Computed values

AlInZnO4 (11-20) (space group R3m), 4.9 Å slab | HSE06 hybrid DFT | calculated band gap: 2.66 eV
Cd3SSe2 (space group P-3m1) | GGA-PBEsol | calculated band gap: 0.00 eV
zincite (ZnO) | HSE06@PBE | calculated band gap: 2.57 eV; vs experiment: band gap = 3.2 eV (wurtzite)
ordered AlP0.5Sb0.5 (010) (space group Cm), 10.4 Å slab | HSE06@PBE | calculated band gap: 1.34 eV
MgAu, (110)-oriented slab, t ≈ 9 Å, outermost Au atoms replaced with Cu | GGA-PBE | calculated band gap: 0.00 eV
cubic BaTiO3 (space group Pm-3m) | HSE03 | calculated band gap: 3.04 eV; vs experiment: band gap = 3.41 eV (thermal gap from high-temperature equilibrium conductivity (above 600 C), conductivity minimum vs PO2)
NiBNBi (space group P4/nmm), two-dimensional crystal, N = 2 layers | DFT-LDA | calculated band gap: 0.00 eV
SnAu, (10-10)-oriented slab, slab thickness of about 8 Å | GGA-PBE | calculated band gap: 0.00 eV
ZrGe2SiO8 (space group Pm) | WC | calculated band gap: 1.49 eV
α-ZrSi (100), 10.4 Å slab | GGA-PBEsol | calculated band gap: 0.00 eV; vs experiment: bulk ZrSi (B27, Pnma): band gap = 0 eV (metallic, no gap)
Os (space group P63/mmc), (10-10) surface, 14.2 Å film | GGA-PBEsol | calculated band gap: 0.00 eV; vs experiment: bulk Os (P63/mmc): band gap = 0 eV (a metal, no gap)
ZnSe, (110)-oriented slab, t ≈ 10 Å, outermost Se atoms replaced with O | revTPSS | calculated band gap: 0.60 eV
Ti2TaSe6 (space group C2/m), two-dimensional crystal, N = 2 layers | r2SCAN+SOC | calculated band gap: 0.00 eV
GaInSeTe (space group R3m) | DFT-LDA | calculated band gap: 0.20 eV
NbVSe4 (100) (space group Cmmm), 4.3 Å slab | GGA-PBEsol | calculated band gap: 0.00 eV
CsCl-type AlSc (110), 16.6 Å slab | r2SCAN meta-GGA | calculated band gap: 0.00 eV
Zr3HfPb4S12 (space group Pm) | HSE03 | calculated band gap: 1.46 eV
LaYO3 (space group P21/m), (010) surface, 7.5 Å film | DFT-LDA | calculated band gap: 2.91 eV
stishovite (SiO2) (space group P4_2/mnm), (001)-oriented surface, 6.7 Å slab | HSE06@PBE | calculated band gap: 4.29 eV; vs experiment: bulk SiO2 (P42/mnm): optical gap = 8.75 eV (single crystal, 290 K, optical absorption threshold)
rucklidgeite (Bi2PbTe4) | HSE06 hybrid DFT | calculated band gap: 0.82 eV; vs experiment: band gap = 0.23 eV (an indirect gap, at 17 K, by angle-resolved photoemission, on a single crystal)
ordered Hg0.5Zn0.5S (11-20) (space group R3m), 4.0 Å slab | HSE06@PBE | calculated band gap: 2.87 eV
SiGe (space group R-3m), (10-10) surface, 3.4 Å film, hydrogen-capped | HSE06@PBE | calculated band gap: 3.07 eV; vs experiment: Si0.5Ge0.5 (alloy, amorphous): optical gap = 1.45 eV (film, hydrogenated a-Si,Ge:H, about 50 at.% Ge, glow discharge, Tauc plot)
TaGaO4 (space group I-4m2) | HSE06@PBE | calculated band gap: 4.39 eV; vs experiment: TaGaO4 (P2/c): band gap = 4.61 eV (powder, diffuse reflectance)
paraelectric LiNbO3 (space group R-3c) | PBE0@PBE | calculated band gap: 5.13 eV; vs experiment: LiNbO3 (trigonal, R3c): band gap = 4.2 eV (single crystal)
β-GaInO3 | TPSS | calculated band gap: 1.83 eV; vs experiment: band gap = 3.3 eV (β-Ga2O3 type, approximate)
epsilon-GaSe, two-dimensional crystal, 1-layer | DFT-LDA | calculated band gap: 1.86 eV; vs experiment: GaSe (monolayer, P-6m2): band gap = 3.5 eV (monolayer, film, scanning tunnelling spectroscopy)
TaTiN2 (10-10) (space group P-3m1), 12.7 Å slab | r2SCAN+SOC | calculated band gap: 0.00 eV
GeSb2SeTe3 (space group R3m), sheet, 1 layer | rev-vdW-DF2 | calculated band gap: 0.38 eV
rock-salt NaH (001), 7.2 Å slab | HSE06@PBE | calculated band gap: 4.05 eV
Al2CuMg, (001)-oriented slab, t ≈ 7 Å, outermost Al atoms replaced with Tl | r2SCAN+D3(BJ) | calculated band gap: 0.00 eV
ordered AlAs0.25P0.75 (space group P-43m) | HSE06 hybrid DFT | calculated band gap: 1.96 eV
ordered Ge0.5Si0.5O2 (110) (space group C222_1), 10.0 Å slab | PBE0@PBE | calculated band gap: 6.45 eV